Calculations on triclinic C12H12N2O5S (P-1) with r2SCAN+rVV10 yield a cell volume per atom of 9.3 Å3/atom.
With r2SCAN+rVV10, we obtain for triclinic C8H6Br4 (P-1) a cell volume per atom of 14.2 Å3/atom. In experiments on it, the volume is 15.02 Å³/atom (297 K, diffraction).
Calculations on Na2UTeO7 (Ama2) with r²SCAN yield a cell volume per atom of 13.4 Å3/atom.
With r2SCAN+rVV10, we obtain for rhombohedral Pd3In2Bi2 (R-3m) a cell volume per atom of 21.6 Å3/atom.
With r²SCAN, we obtain for tetragonal HfTiMnIn (P4mm) a cell volume per atom of 18.1 Å3/atom.
With r2SCAN+rVV10, we obtain for Ca6As2PS (P21/c) a cell volume per atom of 27.2 Å3/atom.
With r²SCAN, we obtain for tetragonal Ca2IrInC (P4/mmm) a cell volume per atom of 20.4 Å3/atom.
With r2SCAN+U, we obtain for Pu2SeF4 (R-3m) a cell volume per atom of 16.0 Å3/atom.
With r2SCAN+U+rVV10, we obtain for monoclinic KYCoBr6 (C2) a cell volume per atom of 32.6 Å3/atom.
With r²SCAN, we obtain for orthorhombic Y7In3N2 (Cmmm) a cell volume per atom of 23.2 Å3/atom.
Calculations on monoclinic Ba2Cd2As3 (C2/m) with r2SCAN+rVV10 yield a cell volume per atom of 28.6 Å3/atom. Experimentally, it has a volume of 28.50 Å³/atom (170 K, diffraction).
Calculations on Cs3LiMn2Br9 (P-3m1) with r2SCAN+U+rVV10 yield a cell volume per atom of 30.2 Å3/atom.
Calculations on Ca6MgZn2 (Immm) with r²SCAN yield a cell volume per atom of 32.9 Å3/atom.
With r²SCAN, we obtain for orthorhombic Ta6V3Ni3C2 (Imm2) a cell volume per atom of 13.5 Å3/atom.
With r²SCAN, we obtain for tetragonal ScRhAu2 (P4/mmm) a cell volume per atom of 16.5 Å3/atom.
With r²SCAN, we obtain for trigonal MgHf3Co8 (P3m1) a cell volume per atom of 13.5 Å3/atom.
Calculations on trigonal ZrNi2P2 (P-3m1) with r²SCAN yield a cell volume per atom of 14.3 Å3/atom.
Calculations on Tl2CeS2Br2 (I4/mmm) with r2SCAN+rVV10 yield a cell volume per atom of 32.9 Å3/atom.
Calculations on orthorhombic Ca2Rh4PtB4 (Fmmm) with r²SCAN yield a cell volume per atom of 13.7 Å3/atom.
Calculations on rhombohedral Ho7FeI12 (R-3) with r2SCAN+rVV10 yield a cell volume per atom of 35.6 Å3/atom. As measured, Ho7FeI12 (R-3) has a volume of 35.89 Å³/atom (293 K, diffraction).
Calculations on trigonal Ba3LaTi2O9 (P-3m1) with r²SCAN yield a cell volume per atom of 15.1 Å3/atom.
Calculations on orthorhombic K2AgCuCl4 (Imma) with r2SCAN+rVV10 yield a cell volume per atom of 25.8 Å3/atom.
Calculations on TiWRh6 (P4/mmm) with r²SCAN yield a cell volume per atom of 14.0 Å3/atom.
Calculations on Cu2ZnSiTe2S2 (Fmm2) with r²SCAN yield a cell volume per atom of 22.0 Å3/atom.
Calculations on BaPdSb (P-6m2) with r2SCAN+rVV10 yield a cell volume per atom of 29.6 Å3/atom.
Calculations on Tl2Np2HfS6 (C2/m) with r2SCAN+rVV10 yield a cell volume per atom of 27.5 Å3/atom.
With r²SCAN, we obtain for VRh4Zn3 (Pmmm) a cell volume per atom of 13.4 Å3/atom.
With r²SCAN, we obtain for cubic TmS (thulium monosulfide) (Fm-3m) a cell volume per atom of 19.8 Å3/atom.
With r²SCAN, we obtain for monoclinic Na6Cl5F (C2/m) a cell volume per atom of 20.4 Å3/atom.
Calculations on tetragonal FeRhIrPd (P4mm) with r²SCAN yield a cell volume per atom of 13.8 Å3/atom.
With r²SCAN, we obtain for orthorhombic ordered Hf1.5Zr1.5In (Pmmm) a cell volume per atom of 21.9 Å3/atom.
Calculations on Sc3Co2Ga7 (P2/m) with r²SCAN yield a cell volume per atom of 16.6 Å3/atom.